Simulation summary

WMoSe₃Te, ultrathin sheet
functional: PBE
remark: doubtful
electron affinity: 4.00 eV

monoclinic In₂Ga₃AlN₆ (space group Cm, no. 8), (001) in-plane biaxial strain of +3%
functional: LDA
electron effective mass: 0.11 m_e

hexagonal Si₃N₄ (space group P6₃/m, no. 176), optimized at 20 GPa from an initial P63/m cell
functional: PBE
volume: 9.9 Å³/atom
measured: Si3N4 (P63/m) at ambient pressure: volume 10.39 Å³/atom (200 K, diffraction)

tetragonal Li₃PS₄ (space group I4̄2m, no. 121), (110) in-plane biaxial strain of +0.75%
functional: PBE
energy relative to the unstrained cell: 0.316 meV/atom
mean in-plane stress, positive in tension: 0.376 GPa

orthorhombic W₂Ge (space group Ibam, no. 72)
functional: PBE
volume: 15.6 Å³/atom

orthorhombic ScNbC₂ (space group Pmma, no. 51), in the unit cell of ScNbB₂
functional: PBEsol
density of states within about 0.4 eV of the Fermi level: 0.175 states/eV per atom

rhombohedral GaLuO₃ (space group R3c, no. 161)
functional: AM05
electron effective mass: 0.36 m_e

monoclinic NiMo₃ (space group P2/m, no. 10)
functional: EAM (force field)
shear modulus (Hill average): 91.85 GPa
Young's modulus (Hill average): 236.7 GPa
Poisson's ratio (Hill average): 0.289
longitudinal speed of sound in a polycrystal: 5.670 km/s
transverse speed of sound in a polycrystal: 3.090 km/s
elastic Debye temperature: 416.5 K